How well do first-principles methods describe zircon-type SmAsO4?

Highest zone-center phonon (calculated without LO-TO splitting)
- calculated, DFT (r2SCAN): 877 cm⁻¹
- lab: 879 cm⁻¹ (polarised Raman)